Computed values

AgTh2 in I4/mcm
functional: BLYP
calculated band-gap energy: 0.00 eV
experimental value: band gap = 0 eV (a metal, no gap)

LuScO2I2 in P4mm
functional: r²SCAN+rVV10
calculated band-gap energy: 2.43 eV

CaO3Zr in Cm
functional: DFT (PBE)
calculated band-gap energy: 3.09 eV

Br2Mg in R-3m, same cell size and shape as MgCl2
functional: GW (G0W0@PBEsol)
calculated band-gap energy: 6.72 eV
experimental value: unstrained Br2Mg (P-3m1): band gap = 8.2 eV

BSb, sheet, +1.2% biaxial strain in its plane
functional: r2SCAN meta-GGA
calculated band-gap energy: 0.48 eV

GaIn3Se4 in P3m1
functional: GW (G0W0@PBE)
calculated band-gap energy: 0.85 eV

Pt2Se6W, sheet
functional: RPBE
calculated band-gap energy: 0.00 eV

CdHgS2 in R3m
functional: DFT (PBEsol)
remark: doubtful: the gap is so narrow that the bands may be crossed or inverted
calculated band-gap energy: 0.02 eV

SnSiO4 in Cmmm, +3% biaxial strain in the (001) plane, other dimensions held
functional: HSE06@PBE
calculated band-gap energy: 3.32 eV

AlGa3Sb4 in P3m1
functional: HSE06@PBE
calculated band-gap energy: 0.72 eV

Ag2Nb3S6Te in Amm2, (001) plane strained biaxially by -3%
functional: DFT (PBEsol)
calculated band-gap energy: 0.00 eV

Se3W in P-42_1m
functional: r2SCAN meta-GGA
calculated band-gap energy: 0.64 eV

BIn5N6 in Pmm2
functional: optB88-vdW
calculated band-gap energy: 0.00 eV

Ga2NP in P-4m2, P-4m2 atomic arrangement
functional: SCAN
calculated band-gap energy: 0.00 eV

gamma-N4Si3
functional: BLYP
calculated band-gap energy: 3.55 eV
experimental value: band gap = 4.8 eV (c (cubic))

Au2Y in I4/mmm
functional: MS2
calculated band-gap energy: 0.00 eV

BaHf3O9Sr2 in P-3m1
functional: DFT-LDA
calculated band-gap energy: 3.53 eV

Mg3O4Zn in P4/mmm
functional: DFT (PBE)
calculated band-gap energy: 2.87 eV

6H-SZn, (0001) plane strained biaxially by -4.5%
functional: HSE06@PBE
calculated band-gap energy: 3.16 eV
experimental value: unstrained SZn (6H, P63mc): band gap = 3.84 eV

O8Si3Ti in C2
functional: HSE06 hybrid DFT
calculated band-gap energy: 6.29 eV

AlInP2 in P-4m2, uniaxial [110] strain of -1%
functional: HSE06 hybrid DFT
calculated band-gap energy: 2.24 eV
experimental value: Al0.5In0.5P (alloy, F-43m): smallest direct gap = 2.69 eV (film, 5 K)

SeTl in P6_3/mmc, (0001) plane strained biaxially by +0.5%
functional: DFT (PBEsol)
calculated band-gap energy: 0.00 eV
experimental value: unstrained SeTl (tetragonal, I4/mcm): band gap = 0.75 eV

tetragonal O3PbTi
functional: HSE06 hybrid DFT
calculated band-gap energy: 3.23 eV

CCd4Cl4 in I4/mmm
functional: WC
calculated band-gap energy: 0.39 eV